First-principles data

formula, space group, case, method, result, experimental value
Sr₂Zn₅Sn₃, P4mm, "neutral vacant tin site (site 2 of 3), 30-atom cell", r2SCAN+D3(BJ), density of states within about 0.4 eV of the Fermi energy 0.305 states/eV per atom, -
Pb4AsI5, C2/m, -, hybrid DFT (HSE06), shortest interatomic distance d_min 2.957 Å, -
tetragonal barium peroxide, I4/mmm, "oxygen-site beryllium, 1 in 32", DFT (r2SCAN), substitution energy E_sub 2.92 eV, -
germanium phosphide (GeP), R3m, "two-dimensional crystal, 3 layers", PBEsol+D3, calculated Eg 0.29 eV, bulk GeP (C2/m): band gap 0.9 eV
Rb2PuCl6, P-3m1, -, B3LYP, calculated energy of the lowest unoccupied state relative to the highest occupied state 3.135 eV; maximum atom-resolved spin moment 4.227 Bohr magnetons, -
Pt₂AuAg₃, P-3m1, "(0001)-oriented surface, 7.1 Å film", DFT (r2SCAN), calculated Eg 0.00 eV, -
Sc₄ZrRh₅, P4/mmm, -, DFT (r2SCAN), formation energy from the elements -1.03 eV per atom, -
RuIrCo₃, -, "slab model of the (010) surface, about 7 Å thick (on the ordered crystal's own axes), with Rh for the outermost Co", DFT (LDA), calculated Eg 0.00 eV, -
Ba3SiO5, I4/mcm, "Bi substituting for Ba (10-fold site), 1 in 12", MACE-MPA-0 (machine-learned potential), substitution energy E_sub 4.51 eV, -
BaPt₄In, F-43m, "neutral vacant platinum site, 24-atom cell", DFT (r2SCAN), density of states within about 0.4 eV of the Fermi energy 0.400 states/eV per atom, -
Ca₅Mg, P4/mmm, "neutral vacant magnesium site, 24-atom cell, Ca-rich", DFT (r2SCAN), formation energy 0.70 eV, -
Ti₂Te, I4/mmm, "(110)-oriented surface, 12.3 Å film", DFT (r2SCAN), surface energy γ 1.10 J/m^2, -
Ta₃Nb₂VC₆, C2/m, "neutral vacant niobium site, 36-atom cell, from the pure elements", DFT-PBEsol, formation energy 4.58 eV, -
CoCuSn₂, P-3m1, "(10-10)-oriented surface, 6.9 Å film", DFT-PBEsol, density of states within about 0.2 eV of the Fermi energy 0.651 states/eV per atom, -
tetragonal silicon disulfide, I-42d, "silicon-site tungsten, 1 in 8", WC, calculated width of the largest electronic gap close to EF 1.613 eV; calculated energy of the lowest unoccupied state relative to the highest occupied state 0.214 eV, -
KInIBr2, P1, -, DFT (r2SCAN), volume 39.0 Å3/atom, -